DFT results

crystal & space group & case & method & result & experiment \\
\hline
Ca1 O6 Sb2 Zr1 & R3 & - & PBEsol & hole eff. mass (directional harmonic avg.) 4.848 mₑ & - \\
S1 Se1 W1 & R3m & (0001) biaxial strain, ε = +1.5% & rev-vdW-DF2 & calculated Eg (direct) 1.557 eV & S1 Se1 W1 (alloy, P63/mmc): optical gap 1.77 eV (1 layer, micro-photoluminescence peak) \\